trigonal Al3As2Sb (space group P3m1, no. 156)
functional: PET-MAD-S 1.6 (machine-learned potential)
remark: without LO-TO splitting
highest Γ-point phonon frequency: 367 1/cm

Sc2GeSe (space group R-3m), +2.25% shear strain between [0001] and [1-100]
functional: r²SCAN
remark: without LO-TO splitting
highest Γ-point phonon frequency: 263 1/cm

tetragonal Au2CuSbSe4 (space group I-42m, no. 121), under 2 GPa pressure
functional: GGA-PBEsol
remark: without LO-TO splitting
highest Γ-point phonon frequency: 214 1/cm

orthorhombic HgTe3Zn2 (space group C222_1, no. 20)
functional: PET-OMat-S (machine-learned potential)
remark: without LO-TO splitting
highest Γ-point phonon frequency: 173 1/cm

hexagonal Al2CaNi3 (space group P6/mmm, no. 191), under 8 GPa pressure
functional: HSE
remark: without LO-TO splitting
highest Γ-point phonon frequency: 423 1/cm

tetragonal AsAu3Te4 (space group I-42m, no. 121), in the Cu3AsTe4 lattice
functional: PET-OMat-S (machine-learned potential)
remark: without LO-TO splitting
highest Γ-point phonon frequency: 208 1/cm

orthorhombic C2Nb2Zr (space group Immm, no. 71)
functional: MACE-MPA-0 (machine-learned potential)
remark: without LO-TO splitting
highest Γ-point phonon frequency: 628 1/cm

Rh2O3(II)-type gallia
functional: MACE-MPA-0 (machine-learned potential)
remark: without LO-TO splitting
highest Γ-point phonon frequency: 680 1/cm
measured: Ga2O3 (monoclinic beta, C2/m): highest zone-centre phonon = 766.9 cm⁻¹ (single crystal, 293 K, polarized micro-Raman)

tetragonal GeRu2Zn (space group P4/mmm, no. 123)
functional: PET-OMat-S (machine-learned potential)
remark: without LO-TO splitting
highest Γ-point phonon frequency: 213 1/cm

orthorhombic sodium metaborate (space group Cmc2_1, no. 36), uniaxially strained by +3% along [010]
functional: GGA-PBEsol
remark: without LO-TO splitting
highest Γ-point phonon frequency: 1435 1/cm

GdAsO4 (space group I41/amd)
functional: HSE
remark: without LO-TO splitting
highest Γ-point phonon frequency: 894 1/cm
measured: highest zone-centre phonon = 887 cm⁻¹ (polarised Raman)

MnPbO3 (space group R-3)
functional: HSE
remark: doubtful: it relaxed to a cell whose proportions differ from the given one's by over 8%; without LO-TO splitting
highest Γ-point phonon frequency: 710 1/cm

rhombohedral CoLa2Sn (space group R3m, no. 160)
functional: r²SCAN
remark: without LO-TO splitting
highest Γ-point phonon frequency: 182 1/cm

monoclinic N2O2S3 (space group C2/c, no. 15), under 2 GPa pressure
functional: rVV10
remark: without LO-TO splitting
highest Γ-point phonon frequency: 1125 1/cm

rhombohedral B2Y3 (space group R-3m, no. 166)
functional: rVV10
remark: without LO-TO splitting
highest Γ-point phonon frequency: 457 1/cm

orthorhombic C3Ge2Zr (space group Imm2, no. 44)
functional: r²SCAN
remark: without LO-TO splitting
highest Γ-point phonon frequency: 717 1/cm

orthorhombic AlLaSe2 (space group Pmn2_1, no. 31)
functional: r²SCAN
remark: without LO-TO splitting
highest Γ-point phonon frequency: 346 1/cm

tetragonal Ba2O4V (space group I4/mmm, no. 139)
functional: HSE
remark: without LO-TO splitting
highest Γ-point phonon frequency: 587 1/cm

orthorhombic CdS2SeTeZn3 (space group Pmm2, no. 25)
functional: r²SCAN
remark: without LO-TO splitting
highest Γ-point phonon frequency: 306 1/cm

MgZn5CdTe7 (space group Cm)
functional: r²SCAN
remark: without LO-TO splitting
highest Γ-point phonon frequency: 262 1/cm

monoclinic AsGa2In2P2Sb (space group Pm, no. 6), under 2 GPa pressure
functional: r²SCAN
remark: without LO-TO splitting
highest Γ-point phonon frequency: 369 1/cm

cubic TiS2 (space group Fd-3m)
functional: GGA-PBEsol
remark: without LO-TO splitting
highest Γ-point phonon frequency: 379 1/cm

orthorhombic Ba2PdSr3 (space group Immm, no. 71)
functional: GGA-PBEsol
remark: without LO-TO splitting
highest Γ-point phonon frequency: 141 1/cm

tetragonal LaMg2Zn2 (space group I4/mmm, no. 139)
functional: GGA-PBEsol
remark: without LO-TO splitting
highest Γ-point phonon frequency: 268 1/cm